Calculated properties

PET-MAD-S 1.6 (machine-learned potential) predicts that Y2Ag2TeSe3 (Cm) has a volume of 25.8 Å³ per atom.
PBEsol predicts that orthorhombic ZrCuGaAl intermetallic (No. 47) has a volume of 15.8 Å³ per atom.
LDA predicts that hexagonal TiIrGe (titanium iridium germanide) (No. 187) has a volume of 14.5 Å³ per atom.
mBEEF gives PdFeOTe (P4/nmm) (at 1.5 GPa) (remark: doubtful: it relaxed to a cell whose proportions differ from the given one's by over 8%) a volume of 16.8 Å³ per atom.
BLYP gives tetragonal LaRu2SiAs (No. 107) a volume of 19.7 Å³ per atom.
PET-MAD-S 1.6+D3(BJ) (machine-learned potential) predicts that trigonal GaAl2P3 (gallium aluminum phosphide) (No. 156) ((0001) in-plane biaxial strain of -3.6%) has a volume of 19.1 Å³ per atom.
Experiment gives CuAlS2 (I-42d) at ambient pressure a volume of 18.57 Å³/atom (diffraction). PBEsol predicts that CuAlS2 (P-4m2) (at 6 GPa) has a volume of 17.0 Å³ per atom.
HSE06+D3(BJ) predicts that ZrSnSe2Te2 (C2/m) has a volume of 26.1 Å³ per atom.
r2SCAN+SOC gives trigonal IrPtCu2Al4 intermetallic (No. 156) a volume of 14.5 Å³ per atom.
PBEsol gives cubic CaRuPdIn intermetallic (No. 216) a volume of 17.7 Å³ per atom.
PET-MAD-S 1.6 (machine-learned potential) predicts that rhombohedral Mg3Cd5S8 (magnesium cadmium sulfide) (No. 160) has a volume of 24.3 Å³ per atom.
GFN1-xTB (tight binding) predicts that orthorhombic Nb8Tl intermetallic (No. 69) (remark: doubtful: it relaxed to a cell whose proportions differ from the given one's by over 8%) has a volume of 22.9 Å³ per atom.
r²SCAN predicts that rhombohedral LiScSn2O6 (lithium scandium tin oxide) (No. 146) (+2.4% strain applied along the [0001] axis) has a volume of 11.6 Å³ per atom.
PET-MAD-S 1.6 (machine-learned potential) gives orthorhombic V4WRu intermetallic (No. 65) a volume of 13.8 Å³ per atom.
mBEEF predicts that PbSi2CGe2 (P3m1) has a volume of 20.2 Å³ per atom.
r²SCAN predicts that cubic MgGaBi intermetallic (No. 216) has a volume of 26.6 Å³ per atom.